Q: What does DFT-PBEsol give for Ga<sub>3</sub>BP<sub>4</sub> (space group Pmm2, no. 25)?
A: The effective mass of electrons is 0.39 m₀.

Q: What does GFN1-xTB (tight binding) give for 6H-SiC (space group P6<sub>3</sub>mc, no. 186) ((10-10) biaxial strain, ε = -0.5%)?
A: The atomic volume is 11.2 A^3/atom.
When unstrained SiC (6-layer polytype, P63mc) is measured, the volume is 10.36 Å³/atom (diffraction).

Q: What does DFT-PBEsol give for SnPdLa (space group P-6m2, no. 187) (remark: without LO-TO splitting)?
A: The highest phonon wavenumber at q = 0 (without LO–TO splitting) is 176 cm^-1.

Task: estimate the DFT-r2SCAN result for CsRbIn2Br6 (space group Cm).
Answer: atomic volume 43.2 A^3/atom

Task: estimate the evGW@r²SCAN result for SiBr<sub>3</sub> (space group R-3, no. 148) (at a pressure of 2 GPa).
Answer: calculated direct gap E<sub>g</sub>,dir 7.246 eV

Task: estimate the DFT-HSE06 result for B1 TaC (+3% [111] uniaxial strain, lateral dimensions fixed).
Answer: wavenumber of the lowest-lying optical phonon at the Brillouin zone centre (negative if imaginary) 523.4 cm^-1

Q: What does r²SCAN+D3(BJ)-ATM give for InAgCu<sub>3</sub> (space group Cm, no. 8) (at a pressure of 20 GPa)?
A: The D(E) averaged from about 0.2 eV below to about 0.2 eV above E<sub>F</sub> is 0.255 states/eV per atom.

Q: What does PBEsol+D3(BJ) give for MgAl2S4 (space group R-3m)?
A: The formation energy per atom is -1.27 eV per atom.

Task: estimate the DFT-PBEsol result for In3Al2GaP5Bi (space group Cm).
Answer: S-wave velocity of the polycrystalline material 2.618 km s⁻¹ and Debye characteristic temperature from elastic data 299.6 K

Q: What does vdW-DF-C09 give for anti-CdI2-type Ta<sub>2</sub>C?
A: The wavenumber of the lowest-lying optical phonon at the Brillouin zone centre (negative if imaginary) is 129.8 cm^-1.

Task: estimate the MVS result for Ca2N2H (space group C2/c) (on the lattice of Ba2N2H).
Answer: D(E) averaged from about 0.2 eV below to about 0.2 eV above E<sub>F</sub> 0.595 states/eV per atom

Task: estimate the r²SCAN+D3(BJ) result for AgC<sub>2</sub>N<sub>3</sub> (space group Cmcm, no. 63) (remark: without LO-TO splitting).
Answer: highest phonon wavenumber at q = 0 (without LO–TO splitting) 2435 cm^-1

Task: estimate the HSE12s result for rutile GeO2 (space group P42/mnm) (+1.5% shear strain between [001] and [110]).
Answer: calculated energy gap 4.66 eV
When unstrained GeO2 (rutile, P42/mnm) is measured, the band gap is 4.68 eV (10 K, optical absorption).

Task: estimate the DFT-PBEsol result for NbNaK<sub>2</sub>O<sub>4</sub> (space group I-4, no. 82).
Answer: incompressibility 32 GPa

Task: estimate the DFT-HSE06 result for Pt<sub>3</sub>V (space group Pm-3m, no. 221) (uniaxial strain ∥ [001]: -1.5%) (remark: without LO-TO splitting).
Answer: highest phonon wavenumber at q = 0 (without LO–TO splitting) 209 cm^-1

Q: What does r²SCAN+SOC give for RuTi<sub>2</sub>Si<sub>2</sub> (space group Immm, no. 71) (+1.6% (001) biaxial strain, out-of-plane dimension fixed)?
A: The D(E) averaged from about 0.2 eV below to about 0.2 eV above E<sub>F</sub> is 0.666 states/eV per atom, the E<sub>strained</sub> − E<sub>unstrained</sub> is 11.51 meV per atom and the average in-plane normal stress (+ tensile, − compressive) is 7.530 GPa.